Computed values

RPBE gives Sr3MgNb2O9 (P-3m1) a calculated min. direct gap of 2.984 eV.
DFT (PBEsol) predicts that NiFe3Si (No. 198) (+1.2% equibiaxial strain in (001)) has an average DOS within approximately ±0.4 eV of the Fermi level of 0.927 states/eV per atom, a spin polarization near EF of -28.53 %, a highest spin magnetic moment among all atomic sites of 2.171 μ_B, a strain energy Es of 3.114 meV/atom and a mean in-plane stress (negative in compression) of 3.789 GPa.
DFT (PBEsol) predicts that YAl3N4 (Pm-3m) (on the lattice of ScAl3N4) (remark: without LO-TO splitting) has a maximum zone-center phonon frequency (no LO-TO splitting) of 868 1/cm.
HSE06@PBE gives SnMg3Si2N6 (No. 157) (+2% equibiaxial strain in (11-20)) a calculated min. direct gap of 1.450 eV.
PET-MAD-S 1.6+D3(BJ) (machine-learned potential) gives strontium titanium oxide (No. 38) (at a pressure of 1.5 GPa) a mean atomic volume of 11.7 Å³ per atom. In experiments on SrTiO3 (Pm-3m) at ambient pressure, the volume is 11.91 Å³/atom (diffraction).
SCAN gives gallium(III) arsenide (keeping the GaP lattice) an effective mass of electrons of 0.30 m₀. As measured, unstrained GaAs (F-43m) has an electron mass of 0.067 m_e (bulk).
r2SCAN+rVV10 predicts that hexagonal zinc(II) selenide has an E − EZB of 4.39 meV/atom.
DFT (PBE) predicts that PbCaS2 (No. 123) has a density ρ of 5.095 g/cc, a mean nearest-neighbor separation of 2.936 Å, a lattice parameter a of 4.157 Å, a c-axis lattice parameter of 5.872 Å and an average of the 6 shortest interatomic distances from the S site of 2.938 Å.
DFT (PBE) gives MoCoB (Pnma) (-1% biaxial strain in the (010) plane) a longest B–neighbour distance in the first coordination sphere of 2.400 Å and an out-of-plane strain normal to (010) of 0.954 %.
DFT (PBEsol) predicts that AlB2N2As (No. 8) has a formation energy of -0.66 eV per atom.
DFT (PBE) gives TiZrBa2O6 (No. 225) (+1% uniaxial strain parallel to [110]) a mean atomic volume of 14.1 Å³ per atom.
DFT-LDA gives Pb2AlNbO6 (Pmm2) (-1.5% biaxial strain in the (001) plane) (remark: doubtful) an effective mass of electrons of 0.86 m₀.
DFT (PBE) gives In2Sc2YN5 (No. 71) (+0.8% equibiaxial strain in (001)) a lowest optical phonon frequency at Γ (imaginary shown as negative) of 91.01 1/cm.
DFT (PBEsol) gives Al5Au6Ag (No. 156) a calculated band-gap energy of 0.00 eV.
revPBE predicts that WZrO5 (No. 107) has a formation energy of -2.47 eV per atom.
DFT (PBEsol) gives AlB2-type vanadium diboride (No. 191) a formation energy of -0.80 eV per atom. As measured, it has a formation enthalpy of -203.9 kJ/mol (hexagonal).
DFT (PBEsol) predicts that PbCsI2Br (No. 123) (at a pressure of 4 GPa) has a lowest optical phonon frequency at Γ (imaginary shown as negative) of -27.77 1/cm.
GFN1-xTB (tight binding) gives Ti2CN (No. 123) (-0.8% uniaxial strain parallel to [100]) a mean atomic volume of 9.5 Å³ per atom.
vdW-DF-cx gives yttrium nickel borocarbide (No. 139) an average DOS within approximately ±0.2 eV of the Fermi level of 0.481 states/eV per atom.
BLYP predicts that RhTa2 (No. 140) (remark: without LO-TO splitting) has a maximum zone-center phonon frequency (no LO-TO splitting) of 312 1/cm.
DFT-LDA gives SnGeO4 (No. 65) (+4.5% uniaxial strain parallel to [100]) a strain energy Es of 22.48 meV/atom and an axial stress under uniaxial loading (tensile positive) of 14.77 GPa.
r2SCAN+rVV10 gives Ta2LuLaO8 (No. 5) (-3.6% equibiaxial strain in (100)) (remark: doubtful) a hole effective mass mh* harmonically averaged over directions of 2.004 m₀.
DFT (PBEsol) predicts that Ni4AgCuSn2 (P4/mmm) (remark: without LO-TO splitting) has a maximum zone-center phonon frequency (no LO-TO splitting) of 246 1/cm.
rSCAN predicts that RuNbO4 (Cmmm) (+1.6% uniaxial strain along [100]) has a magnetic moment per atom of 0.21 μB/atom.